Formula & Symmetry & System & Theory & Remark & Result & experimental value \\
\hline
cristobalite-type BPO4 & I-4 & +1% uniaxial strain along [100], other dimensions held & DFT (r2SCAN) & - & avg. NN distance r$_{NN}$ 1.475 Å & - \\
TiSiO$_{4}$ & P2 & -3% biaxial strain in the (100) plane & DFT-PBEsol & - & a-axis length 5.809 Å; unit-cell parameter b 5.172 Å; c-axis lattice parameter 8.963 Å; theoretical density 2.589 g cm⁻³; avg. NN distance r$_{NN}$ 1.675 Å; minimum first-shell distance around O 1.624 Å & - \\
2H-ZnS & - & started as wurtzite & DFT (r2SCAN) & - & energy relative to the R3m phase 1.49 meV per atom & - \\
MgZn$_{2}$S$_{3}$ & P3m1 & - & DFT-PBEsol & - & a-axis length 3.850 Å; c-axis lattice parameter 9.478 Å; theoretical density 3.429 g cm⁻³; avg. NN distance r$_{NN}$ 2.337 Å & - \\
YRe$_{2}$SiC & Cmcm & +1.2% shear strain between [010] and [001] & DFT-PBE & - & DOS near E$_{F}$ (about ±0.2 eV) 0.419 states/eV per atom & - \\
crednerite CuMnO$_{2}$ & - & +3.6% shear strain between [001] and [010] & DFT-PBE & not the ground state & DOS near E$_{F}$ (about ±0.2 eV) 0.076 states/eV per atom; spin polarisation near the Fermi level 99.49 %; max. atomic spin moment m$_{s}$ 3.724 Bohr magnetons; ΔE vs. the undeformed cell 1.025 meV per atom; shearing stress 0.765 GPa & unstrained CuMnO2 (C2/m): ordered moment = 3.03 μB (for Mn, 4 K, neutron powder diffraction) \\
Ni$_{4}$ZnO$_{5}$ & Immm & - & DFT-PBEsol & - & maximum first-shell bond length around nickel 2.094 Å & - \\
CuCaP & P$\bar{6}$2m & - & PET-OMAD-S+D3(BJ) (machine-learned potential) & - & average volume per atom 15.9 Å³ per atom & - \\
Hg$_{2}$ZnTe$_{3}$ & C2 & -1% biaxial strain in the (001) plane & DFT-PBE & - & calculated lowest direct bandgap 0.832 eV & - \\
Mg$_{3}$CdO$_{4}$ & Pm$\bar{3}$m & +1% biaxial strain in the (001) plane & HSE06@PBE & - & calculated energy band gap 2.55 eV & - \\
SrCaCr2Bi4 & P4mm & - & SevenNet-0 (machine-learned potential) & not the ground state & bulk modulus 32 GPa & - \\
BaPTe3 & P21/c & - & MACE-MPA-0 (machine-learned potential) & - & E$_{form}$ -0.73 eV per atom & - \\
NiB & Cmcm & - & DFT-PBE & - & average volume per atom 8.1 Å³ per atom & volume = 8.02 Å³/atom (diffraction) \\
SiGe$_{5}$P$_{8}$ & Pm & - & DFT-PBE & - & average volume per atom 23.3 Å³ per atom & - \\
Zn$_{2}$Si$_{2}$Se$_{3}$Te$_{3}$ & Cm & - & PBE+D3(BJ) & - & a-axis length 13.80 Å; unit-cell parameter b 3.616 Å; c-axis lattice parameter 10.14 Å; theoretical density 5.303 g cm⁻³; avg. NN distance r$_{NN}$ 2.461 Å; conventional unit cell angle β 93.68 deg & - \\
PdNi & P-6m2 & +1.5% biaxial strain in the (10-10) plane & DFT-PBE & - & average volume per atom 13.6 Å³ per atom & - \\